First-principles data

compound; space group; case; theory; computed bandgap energy [eV]; experiment
TlCl₂Br; Cm; 2D slab, 2 layers; vdW-DF-cx; 1.82; -
CaIn₂Bi₂(101̄0) slab; P6₃/mmc; 8.0 Å film; HISS; 0.00; -
In₂AlAs₃; C222₁; -; DFT-r2SCAN; 0.92; -
LaRh6In5; Cmmm; (010) surface, 13.6 Å film; DFT-HSE06; 0.00; -
ZrBrCl; R3m; 2D slab, 1 layer; N12-SX; 1.50; -
AuCu₂Zn; -; slab model of the (110) surface, about 9 Å thick ({101} on the underlying tetragonal axes), with Hg for the outermost Au; HSEsol; 0.00; -
Ba2PdO3; Immm; -; LDA (VWN); 0.00; -
CuBO2; I-42d; (110) surface, 6.1 Å film; DFT-HSE06; 3.38; -
Sr₂Bi₂O₅; Pnma; -; DFT-r2SCAN; 2.64; -
MgLaYAl; F-43m; (110) surface, 10.6 Å film; DFT-HSE06; 0.00; -
Ag₂InGaSe₂Te₂; C2; -; DFT-r2SCAN; 0.64; -
Ti₂Co(101) slab; I4/mmm; 11.3 Å film; DFT-HSE06; 0.00; bulk Ti2Co (Fd-3m): band gap = 0 eV (a metal, no gap)
U₂SbN₂(101) slab; I4/mmm; 3.6 Å film; DFT-HSE06; 0.00; -
Cd₅SSe₂Te₂; Cm; -; DFT-HSE06; 1.31; -
Au3Sb2; Pbam; (010) surface, 8.4 Å film; HISS+SOC; 0.00; -
C; P6/mmm; sheet, 1 layer; N12-SX; 0.00; "C (graphene): band gap = 0.5 eV (monolayer, film, epitaxial layer periodically bonded to SiC substrate, grown at 1360 C; not free-standing graphene, angle-resolved photoemission)"
V2In; I4/mmm; (110) surface, 6.7 Å film; DFT-HSE06; 0.00; -
Cr₁₂PdRh₃; Fm3̄; -; MS1; 0.00; -
PbCdSn₂Te₄; Imma; -; DFT-HSE06; 0.00; -
Ti8Fe3CoIn4; P1; -; BEEF-vdW; 0.00; -
BaCuPS4; I-4; -; SCAN+rVV10; 2.45; -
LaAu₂; -; slab model of the (110) surface, about 8 Å thick, with Cu for the outermost Au; DFT-HSE06; 0.00; -
CuBSe2; Pna21; (010) surface, 3.7 Å film; DFT-r2SCAN; 1.40; -
BaPtGa(100) slab; P4/nmm; 6.9 Å film; DFT-HSE06; 0.00; -